DFT results

When HfTi2NiPd3As4 [Pm] is calculated with r²SCAN, the average volume per atom is 16.6 Å3/atom.
Measurements on C4H3NO3 (P21/c) find a volume of 9.94 Å³/atom (150 K, diffraction). We ran r2SCAN+rVV10 on C4H3NO3 [P21/c] and found that its average volume per atom is 9.5 Å3/atom.